Within DFT (r2SCAN), RuAu2Zn5 (No. 139) is found to have a resistivity times mean free path along worst axis of 30.2 ×10⁻¹⁶ Ω m². Within DFT (r2SCAN), C8H14O12Sr2 (No. 14) is found to have a r2SCAN gap without the coupling of 5.30 eV. Mn4Ta2O9 (No. 9) was studied in r²SCAN+U, where its formation energy equals -2.6 eV per atom. Pt2AgAu (No. 166) was studied in DFT (r2SCAN), where its states at Fermi level with spin-orbit coupling equals 0.44 per eV per atom. Within DFT (r2SCAN), Sc4HfAu5 (No. 123) is found to have a net magnetic moment of 0.1 μB per atom. La3RuGa3Ge2 (P-62m) was studied in DFT (r2SCAN), where its quadrupole coupling size (Ru) equals 32.5 MHz, its highest NQR line (Ru) equals 9.76 MHz, its field gradient Vzz (Ga) equals -10.7 ×10²¹ V/m², its field gradient's asymmetry (Ga) equals 0.15, its quadrupole coupling size (Ga) equals 44.4 MHz and its highest NQR line (Ga) equals 22.3 MHz. LaZn5Ga7 (No. 44) was studied in DFT (r2SCAN), where its formation energy equals -0.1 eV per atom. iron antimonate (No. 65) was studied in hybrid DFT (HSE06), where its sizes of the largest moments within atomic spheres (Fe) equals 4.08 μB. Ti2WGa (P4/mmm) was studied in DFT (r2SCAN), where its wavelength (dip in reflectance) equals 560 nm and its reflectance (dip in reflectance) equals 51 %. Sr2AgAu3In4 (No. 115) was studied in DFT (r2SCAN), where its states at the Fermi level equals 0.44 per eV per atom. Within r²SCAN+U, CaSc2MoO6 (No. 1) is found to have an elastic constant (C45) of 1.5 GPa, an elastic constant (C46) of -8.6 GPa and an elastic constant (C56) of -10.0 GPa. Within DFT (r2SCAN), Mn3RhSe6 (R3) is found to have a log moment slope with log volume of 0.59 and a hydrostatic bulk modulus of 76.2 GPa. Within DFT (r2SCAN), TiTaAlC (No. 187) is found to have a unscreened plasma energy of free electrons of 3.43 eV, a least unscreened plasma energy over polarisations of 2.62 eV, a lowest plasmon of 19.24 eV, a sunlight absorbed by an opaque piece of 49 %, a daylight through a 10 nm film of 31 % and a width of hyperbolic range of 0.00 eV. Within DFT (r2SCAN), Ta6NbIr (No. 65) is found to have a mean Bader charge (Ta) of 0.30 e, a mean Bader charge (Nb) of 0.24 e and a mean Bader charge (Ir) of -2.04 e. Within r²SCAN+rVV10, Cd4Se3S (Pmn21) is found to have a hole mass (along a) of 0.99 m_e, a hole mass (along b) of 1.1 m_e and a hole mass (along c) of 1.4 m_e. Within DFT (r2SCAN), Ga2(HPO3)3·4H2O (No. 4) is found to have an elastic constant (C44) of 28.5 GPa, an elastic constant (C55) of 17.0 GPa, an elastic constant (C66) of 29.4 GPa, an elastic constant (C15) of -4.7 GPa, an elastic constant (C25) of -1.0 GPa and an elastic constant (C35) of 0.6 GPa. As measured, C8H34Co4N4O18P6 (P-1) has a volume of 10.04 Å³/atom (293 K, diffraction). Within r²SCAN+rVV10, C8H34Co4N4O18P6 (P-1) is found to have a volume of 10 Å³ per atom. Ca4Rh9Ga5 (R-3m) was studied in DFT (r2SCAN), where its mean Bader basin volume (Ca) equals 13.4 Å³, its mean Bader basin volume (Rh) equals 20.9 Å³ and its mean Bader basin volume (Ga) equals 13.8 Å³. 99Ru Mössbauer spectroscopy of Y2RuGa (No. 123) was studied in DFT (r2SCAN), where its isomer shift against Ru metal (Ru) equals -0.14 mm/s, its quadrupole coupling (Ru) equals -0.12 mm/s, its field gradient Vzz (Ru) equals -1.56 ×10²¹ V/m² and its field gradient's asymmetry (Ru) equals 0.00. BaMg2InSi (No. 107) was studied in DFT (r2SCAN), where its wavelength (dip in reflectance) equals 400 nm and its reflectance (dip in reflectance) equals 47 %. Within hybrid DFT (HSE06), Na2C6O6S2Cl4·2H2O (No. 14) is found to have a computed band gap of 3.9 eV. CsPrGeI6 (No. 149) was studied in hybrid DFT (HSE06) (remark: 4f levels left out), where its computed band gap equals 3.5 eV. VFeAlC (No. 164) was studied in DFT (r2SCAN), where its resistivity times mean free path along worst axis equals 375 ×10⁻¹⁶ Ω m². Within DFT (r2SCAN), Pt5B (No. 14) is found to have a states at the Fermi level per eV per atom of its element (Pt 5d) of 0.76 and a states at the Fermi level per eV per atom of its element (B 2p) of 0.088.